compound & space group & case & lab value & theory & remark & highest optical phonon frequency at Γ [1/cm] \\
\hline
Mg2InGaO5 (magnesium indium gallium oxide) & P6_3/mmc, #194 & - & - & SevenNet-l3i5 (machine-learned potential) & without LO-TO splitting & 630 \\
Fe2CoNi2 intermetallic & I4mm, #107 & - & - & EAM (force field) & without LO-TO splitting & 290 \\
SnGeO4 & Cmmm & - & - & PBEsol & without LO-TO splitting & 774 \\
cubic perovskite YAlO3 & Pm-3m & - & - & PBEsol & without LO-TO splitting & 802 \\
InBCO & - & isolated sheet & - & SevenNet-l3i5 (machine-learned potential) & without LO-TO splitting & 782 \\
wurtzite HgS & - & - & HgS (cinnabar, P3121): highest zone-centre phonon = 347.6 cm⁻¹ (powder, Raman spectroscopy) & CHGNet 0.3.0+D3(BJ) (machine-learned potential) & without LO-TO splitting & 269 \\
InAuSb2 (indium gold antimonide) & P3m1, #156 & on the lattice of InGaSb2 & - & PET-OMat-S (machine-learned potential) & without LO-TO splitting & 146 \\
SiGe & Pmm2, #25 & +3% biaxial strain in the (001) plane, other dimensions held & Si0.5Ge0.5 (diamond-type random alloy, Fd-3m): highest zone-centre phonon = 490 cm⁻¹ (film, 300 K, Raman scattering) & GFN1-xTB (tight binding) & without LO-TO splitting & 370 \\